| formula | space group | case | experiment | theory | remark | result |
|---|---|---|---|---|---|---|
| InBiTa2O8 | P-1, No. 2 | - | - | HSE06 | - | a-axis length 5.361 Å; cell length b 7.603 Å; lattice parameter c 7.637 Å; volumetric mass density 8.842 g/cm^3; mean NN distance 1.978 Å; shortest bond length from Bi to its first coordination sphere 2.201 Å |
| RuPd5 | P-62m, No. 189 | -1.5% [11-20] uniaxial strain | - | r2SCAN | - | a-axis length 4.755 Å; lattice parameter c 4.530 Å; volumetric mass density 11.99 g/cm^3; mean NN distance 2.688 Å; shortest bond length from Pd to its first coordination sphere 2.666 Å; distance from palladium to the furthest atom in its first coordination sphere 2.789 Å |
| Mg2Zn3Te5 | Imm2, No. 44 | - | - | r2SCAN | - | computed bandgap energy 2.15 eV |
| Sc2Ag2AlGa | Amm2, No. 38 | - | - | HSE06 | doubtful: the cell and its end members may not have kept one structure | formation energy referenced to the P-6m2 phases of ScAgGa and ScAgAl -1.680 meV per atom |
| BaSrPtBr | P21/m | - | - | HSEsol | without LO-TO splitting | maximum zone-center phonon frequency (no LO-TO splitting) 137 cm^-1 |
| NbAg2 | P6/mmm, No. 191 | - | - | PBEsol | - | density of states N(E) averaged over approximately E_F ± 0.4 eV 0.389 states/eV per atom; highest phonon frequency at q = 0 for the cell used in the calculation 220.8 cm^-1 |
| sphalerite zinc(II) selenide | - | -3% [001] uniaxial strain | unstrained ZnSe (F-43m): static permittivity = 9.2 (300 K) | LDA | doubtful | ε(0) 10.0 |
| Ga3Al2PSb4 | R3m, No. 160 | - | - | PET-OMAD-S (machine-learned potential) | - | C44 24.81 GPa; Voigt-Reuss-Hill Poisson ratio ν_VRH 0.275; hardness (Vickers, empirical estimate) 4.237 GPa; aggregate compressional wave velocity V_P 4.337 km/s; transverse wave speed c_T in a polycrystalline solid 2.417 km/s; Debye temperature derived from elastic moduli 267.1 K |
| Co2C (dicobalt carbide) | Pnnm, No. 58 | - | - | PBEsol | - | lowest optical-branch frequency at the BZ center (negative for an imaginary mode) 145.8 cm^-1 |
| CsRbNaAlH6 | F-43m, No. 216 | (001) plane strained biaxially by +1%, remaining dimensions unchanged | - | HSE06 | - | computed bandgap energy 3.13 eV |
| PdPtAgGa | I4/mmm, No. 139 | +1% (001) biaxial strain | - | r2SCAN | - | lowest optical-branch frequency at the BZ center (negative for an imaginary mode) 77.68 cm^-1 |
| Ru2Co2PtNi | P4/mmm, No. 123 | - | - | PET-OMat-S (machine-learned potential) | - | lowest optical-branch frequency at the BZ center (negative for an imaginary mode) 99.12 cm^-1 |
| MgNb2S6 | C2/m, No. 12 | - | - | r2SCAN | - | electron effective mass m* 1.05 m₀ |
| MgScCuP2 | P3m1, No. 156 | - | - | r2SCAN | - | volumetric mass density 3.675 g/cm^3; mean NN distance 2.469 Å; a-axis length 3.904 Å; lattice parameter c 6.667 Å; average distance from the Sc site to its 12 nearest neighbors 2.981 Å |
| Zr3S4Se2 | P3m1, No. 156 | - | - | r2SCAN+D3(BJ) | - | computed bandgap energy 0.88 eV |
| Ga2At3 | I4_1/amd, No. 141 | - | - | PET-MAD-S 1.6 (machine-learned potential) | - | lowest optical-branch frequency at the BZ center (negative for an imaginary mode) -39.26 cm^-1 |
| CaAlNO | Pmc21 | - | - | PBEsol | - | lowest optical-branch frequency at the BZ center (negative for an imaginary mode) 125.7 cm^-1; average high-frequency dielectric constant 4.280; zero-frequency electronic refractive index (directional average) 2.069 |
| MnNiPdS6 | P312, No. 149 | - | - | HISS | not the ground state | computed bandgap energy 0.00 eV |
| La2Br4ICl | Amm2, No. 38 | +1.2% [010]/[100] shear strain | - | MS1 | - | strain energy 0.240 meV per atom; shear stress component 0.178 GPa |
| CoCuZnAl | Cmm2 | - | - | HSE06 | - | computed bandgap energy 0.00 eV |
| Al7P2Sb5 | R3m | - | - | HISS+SOC | - | computed bandgap energy 0.99 eV |
| Hf3PtSe8 | P-3m1, No. 164 | (0001) plane strained biaxially by +1.6%, remaining dimensions unchanged | - | HSE06+D3(BJ) | - | computed lowest direct bandgap 1.432 eV; strain energy 6.425 meV per atom; ⟨σ_∥⟩ (tension positive) 2.686 GPa |
| BaGa3Si | I4mm, No. 107 | - | - | HSE06 | - | density of states N(E) averaged over approximately E_F ± 0.2 eV 0.161 states/eV per atom |
| BaSi2 (barium disilicide) | P4_332, No. 212 | +1.2% (001) biaxial strain | BaSi2 (Pnma): smallest direct gap = 1.39 eV (film, 500 nm, 295 K, direct absorption edge from photocurrent spectrum) | HSE06 | - | computed lowest direct bandgap 0.377 eV; strain energy 2.240 meV per atom; ⟨σ_∥⟩ (tension positive) 1.212 GPa |